First-principles data

1. Pd2Te in P63/mmc: DFT-r2SCAN mean atomic volume 19.5 Å^3/atom
2. Hf2Ti2Mn3Ir in Pmmm: MACE-MPA-0 (machine-learned potential) mean atomic volume 15.1 Å^3/atom
3. Sn3Si7 in No. 8: DFT-r2SCAN mean atomic volume 24.1 Å^3/atom
4. CaCuFeGe2 in No. 119, under biaxial strain of +2.4% in the (001) plane: SevenNet-l3i5 (machine-learned potential) (remark: not the ground state) mean atomic volume 17.8 Å^3/atom
5. NiRhAl4 in Cmmm: PET-OMat-S (machine-learned potential) mean atomic volume 13.9 Å^3/atom
6. Ir4MgZnAl2 in No. 139: DFT-PBEsol mean atomic volume 13.6 Å^3/atom
7. Ti2Se in No. 194: PET-MAD-S 1.6 (machine-learned potential) mean atomic volume 17.4 Å^3/atom [observed: Ti2Se (Pnnm): volume = 16.46 Å³/atom (diffraction)]
8. MoRu3Ni2 in No. 38, +1% [100] uniaxial strain: DFT-r2SCAN mean atomic volume 13.0 Å^3/atom
9. ZrTe2 in No. 186, +1.2% [11-20] uniaxial strain: r2SCAN+D3(BJ) mean atomic volume 31.7 Å^3/atom
10. SiBi4Se7 in No. 164: r2SCAN+rVV10 mean atomic volume 27.5 Å^3/atom
11. ScYAsSb in No. 160: DFT-PBEsol mean atomic volume 24.0 Å^3/atom
12. Li2Sn3PbTe6 in No. 12: DFT-PBEsol mean atomic volume 28.7 Å^3/atom
13. rocksalt ZnO in No. 225, -0.75% [001] uniaxial strain: PET-OMat-S (machine-learned potential) mean atomic volume 10.2 Å^3/atom [observed: unstrained ZnO (P63mc): volume = 11.80 Å³/atom (diffraction)]
14. SrPdCuAsSb in No. 129: MS-B86bl mean atomic volume 21.0 Å^3/atom
15. Ti5WCo4 in No. 123: EAM (force field) mean atomic volume 14.8 Å^3/atom
16. Ta2NbW5 in Amm2: PET-OMAD-S (machine-learned potential) mean atomic volume 16.3 Å^3/atom
17. La2FeZnO6 in No. 148: PET-OMat-S (machine-learned potential) mean atomic volume 12.4 Å^3/atom
18. Cd3NbAu4 in No. 123: PET-MAD-S 1.6 (machine-learned potential) mean atomic volume 18.4 Å^3/atom
19. Ag8Ni in No. 139: PET-OMat-S (machine-learned potential) mean atomic volume 17.0 Å^3/atom
20. Mg2Sc3MnS8 in No. 166, under an applied pressure of 3 GPa: PET-OMat-S (machine-learned potential) mean atomic volume 20.4 Å^3/atom
21. infinite-layer SrCuO2: DFT-r2SCAN mean atomic volume 13.2 Å^3/atom
22. rocksalt YTe: PBEsol+SOC mean atomic volume 28.1 Å^3/atom [observed: volume = 28.57 Å³/atom (diffraction)]
23. Cu5Zn2Ga in I4/mmm, +3.6% uniaxial strain along [110]: MACE-MPA-0 (machine-learned potential) mean atomic volume 12.9 Å^3/atom
24. MnPd2Al4 in R-3m: DFT-r2SCAN (remark: doubtful) mean atomic volume 15.4 Å^3/atom
25. Ga7N3As3Sb in No. 44, +2% [100] uniaxial strain: PET-MAD-S 1.6 (machine-learned potential) mean atomic volume 18.0 Å^3/atom
26. Gd2Ni8SiGe in Immm: PET-OMat-S (machine-learned potential) mean atomic volume 14.0 Å^3/atom
27. Sr3CoBi2O9 in No. 164: DFT-r2SCAN mean atomic volume 13.9 Å^3/atom
28. PbCd4Se5 in Imm2, -4.5% uniaxial strain along [001]: DFT-r2SCAN mean atomic volume 30.6 Å^3/atom
29. NbW in No. 65: MACE-MPA-0 (machine-learned potential) mean atomic volume 17.0 Å^3/atom
30. PrPtPdAl in No. 186: PET-OMat-S (machine-learned potential) mean atomic volume 20.6 Å^3/atom
31. Ta2Ir in No. 139, -1% [001] uniaxial strain: PET-MAD-S 1.6 (machine-learned potential) mean atomic volume 16.8 Å^3/atom
32. Ca3Sn2GeF18 in No. 155: DFT-r2SCAN mean atomic volume 14.6 Å^3/atom